Simulation summary

Ca₂PbSnSi₂O₁₀ in P-1, no. 2 by HSE06 => calculated min. direct gap 4.12 eV
RbBaPbF₅ in Cc, no. 9 by r²SCAN+U => calculated min. direct gap 4.62 eV
Sr₂Ta₂O₇ in Cmcm, no. 63 by HSE06 => calculated min. direct gap 4.46 eV, calculated band gap in the presence of spin-orbit coupling 4.43 eV [lab value: band gap 4.5 eV, band gap 4.6 eV]
Ge₃TeSe₂ in Pnma, no. 62 by HSE06 => calculated min. direct gap 0.97 eV, calculated band gap in the presence of spin-orbit coupling 0.91 eV
TiWO₂(PO₄)₂ in P2₁, no. 4 by r²SCANh => calculated min. direct gap 1.53 eV, theoretical density 4.02 g/cm3, energy relative to the most stable decomposition products 31 meV atom⁻¹
CuAlSiTe4 in I-4 by HSE06 => calculated min. direct gap 1.29 eV
Ra2InSb2F in P212121 by HSE06 => calculated min. direct gap 1.57 eV, calculated band gap in the presence of spin-orbit coupling 1.25 eV
LuMo(PO₄)₃ in P2₁/c, no. 14 by HSE06 => calculated min. direct gap 2.99 eV
LiCuO2 in Pmmn by r²SCAN+U+rVV10 => calculated min. direct gap 1.02 eV
BaPrAlTiO6 in P4mm by HSE06 (remark: 4f levels left out) => calculated min. direct gap 3.40 eV, calculated band gap in the presence of spin-orbit coupling 3.17 eV
Sr₃La(CN₂)₂F₅ in Cm, no. 8 by HSE06 => calculated min. direct gap 5.63 eV, theoretical density 4.41 g/cm3, energy relative to the most stable decomposition products 17 meV atom⁻¹
Pt2SbP3 in P21 by HSE06 => calculated min. direct gap 1.40 eV, calculated band gap in the presence of spin-orbit coupling 0.65 eV
NiSe₆I₂ in P-1, no. 2 by HSE06 => calculated min. direct gap 1.56 eV, calculated band gap in the presence of spin-orbit coupling 1.54 eV
Ca4P2O in I4/mmm by HSE06 => calculated min. direct gap 2.29 eV
PbSnSeS in Cm, no. 8 by HSE06 => calculated min. direct gap 1.28 eV
CaSi₄O₉ in P321, no. 150 by HSE06 => calculated min. direct gap 6.65 eV